First-principles data

- K$_{4}$Sm$_{3}$NpS$_{8}$ (R-3m): r2SCAN+rVV10 hole mass (in the ab plane) 1.5 m_e, hole mass (along c) 34 m_e
- AgBiOS (Pcca): HSE06 hybrid DFT calculated band gap 1.96 eV [expt.: AgBiOS (tetragonal ZrSiCuAs type, P4/nmm): band gap 1.5 eV (powder, diffuse reflectance UV-Vis)]
- EuYb$_{2}$SbI$_{3}$ (P4/mmm): r2SCAN+U mean spins with what they induce (Eu) 6.98 μB
- MgCoRuP$_{2}$ (I-4m2): r2SCAN meta-GGA plasma frequency 3.75 eV, rms Fermi velocity 5.18 ×10⁵ m/s, resistivity times mean free path 18.8 ×10⁻¹⁶ Ω m², lowest plasma frequency 3.73 eV, highest plasma frequency 3.78 eV, resistivity times mean free path along best axis 17.8 ×10⁻¹⁶ Ω m²
- Li$_{3}$GdP$_{2}$ (P-3m1): r2SCAN meta-GGA distance to the next valence band of its spin 0.06 eV
- Y8Bi3AsTe4 (R-3m): r2SCAN+rVV10 states at the Fermi level per eV per atom of its element (Y 4d) 0.71, states at the Fermi level per eV per atom of its element (Bi 6s) 0.004, states at the Fermi level per eV per atom of its element (Bi 6p) 0.10, states at the Fermi level per eV per atom of its element (As 4s) 0.007, states at the Fermi level per eV per atom of its element (As 4p) 0.055, states at the Fermi level per eV per atom of its element (Te 5s) 0.006
- (S8)3(AsI3) (R3m): r2SCAN+rVV10 hole mass (along c) 1.0 m_e
- Zr5NbPd4 (P4/mmm): r2SCAN meta-GGA nearest neighbours (Zr–Pd) 2.82 Å, nearest neighbours (Zr–Nb) 2.93 Å